Calculations on hexagonal OSc3 (space group P6322) with PBEsol yield a cell volume per atom of 17.3 A^3/atom. With r2SCAN, we obtain for CrAg3 (space group I4/mmm) a cell volume per atom of 17.0 A^3/atom. With PET-OMat-S (machine-learned potential), we obtain for tetragonal CuMnPt12Ta2 (space group I4/mmm) a cell volume per atom of 15.5 A^3/atom. Calculations on tetragonal CaSr4Zn (space group P4/mmm) ((001) biaxial strain, ε = -1.2%) with r2SCAN yield a cell volume per atom of 43.9 A^3/atom. With r2SCAN, we obtain for trigonal Al2MoTi3 (space group P-3m1) (ε_[0001] = +1.5%, uniaxial) a cell volume per atom of 16.1 A^3/atom. With r2SCAN, we obtain for orthorhombic ordered Mg0.5Cd0.5B2 (space group Pmma) a cell volume per atom of 10.3 A^3/atom. Calculations on ScPt2Ge (space group Cmcm) with PBEsol yield a cell volume per atom of 16.3 A^3/atom. Calculations on TaTiNbMo3 (space group Cm) with PET-MAD-S 1.6 (machine-learned potential) yield a cell volume per atom of 16.6 A^3/atom. Calculations on Pt2MoTeSe5 (space group Cm) with PBEsol yield a cell volume per atom of 21.1 A^3/atom. Calculations on trigonal SSe7Sn3Ta (space group P3m1) with r2SCAN+D3(BJ) yield a cell volume per atom of 24.8 A^3/atom. Calculations on Hf3Pd (space group Pm-3n) with r2SCAN+rVV10 yield a cell volume per atom of 19.5 A^3/atom. Calculations on Ni4AgSn2Sb (space group I4/mmm) with HSE06 yield a cell volume per atom of 17.0 A^3/atom. Calculations on rhombohedral GaPd2Y4Zn (space group R-3m) with r2SCAN+rVV10 yield a cell volume per atom of 21.8 A^3/atom. Calculations on tetragonal BrO4Y3 (space group P4/mmm) with PBEsol yield a cell volume per atom of 16.7 A^3/atom. Experimentally, unstrained AlLaO3 (Pm-3m) has a volume of 11.11 Å³/atom (diffraction). Calculations on cubic AlLaO3 ((001) biaxial strain, ε = +2%) with PBEsol+D3(BJ) yield a cell volume per atom of 10.9 A^3/atom. With r2SCAN, we obtain for monoclinic ordered AlP0.125As0.375Sb0.5 (space group C2) (ε_[010] = -0.75%, uniaxial) a cell volume per atom of 25.6 A^3/atom. Calculations on trigonal C4NbSi2W (space group P3m1) with r2SCAN yield a cell volume per atom of 11.9 A^3/atom. With HSE06+D3, we obtain for C12H10As2Te2 (space group P1) a cell volume per atom of 14.4 A^3/atom. Calculations on hexagonal CoP2W (space group P63/mmc) with SOGGA11 yield a cell volume per atom of 13.6 A^3/atom. Measurements on Bi (R-3m) find a volume of 35.38 Å³/atom (diffraction). Calculations on Bi-IV (space group Cmce) with PBEsol yield a cell volume per atom of 30.9 A^3/atom. With rev-vdW-DF2, we obtain for trigonal Al2MgO6Sn (space group P-3m1) a cell volume per atom of 11.3 A^3/atom. When unstrained Ni3P (I-4) is measured, the volume is 10.98 Å³/atom (diffraction). Calculations on tetragonal Ni3P (ε_[001] = +1.2%, uniaxial) with PBEsol yield a cell volume per atom of 10.6 A^3/atom. Calculations on Zr3PtS6Se2 (space group P3m1) (-1.5% biaxial strain in the (0001) plane) with rev-vdW-DF2 yield a cell volume per atom of 22.2 A^3/atom. Calculations on trigonal AgAl6CuNi2 (space group P3m1) with r2SCAN yield a cell volume per atom of 14.7 A^3/atom. Calculations on tetragonal GeTaV (space group I4/mmm) with r2SCAN-L yield a cell volume per atom of 16.3 A^3/atom. Calculations on rhombohedral Co2Ga4NiY (space group R-3m) (ε_[0001] = -1.5%, uniaxial) with PBEsol yield a cell volume per atom of 14.5 A^3/atom. Calculations on orthorhombic InNb6Ti (space group Amm2) with PBEsol yield a cell volume per atom of 17.8 A^3/atom. With r2SCAN, we obtain for tetragonal ordered Sr0.5Ca0.5CuF4 (space group I422) a cell volume per atom of 13.3 A^3/atom. Calculations on orthorhombic ordered Y2Si0.5Ge0.5Te (space group Cmmm) with r2SCAN yield a cell volume per atom of 27.3 A^3/atom. With r2SCAN, we obtain for orthorhombic O4PtSe (space group Cmcm) (7.5 GPa) a cell volume per atom of 11.2 A^3/atom. Calculations on orthorhombic AgSn2Te3 (space group Immm) with PET-OMat-S (machine-learned potential) yield a cell volume per atom of 29.7 A^3/atom. Calculations on trigonal ordered Mg0.25Zn0.75S0.625Se0.375 (space group P3m1) with r2SCAN yield a cell volume per atom of 21.5 A^3/atom.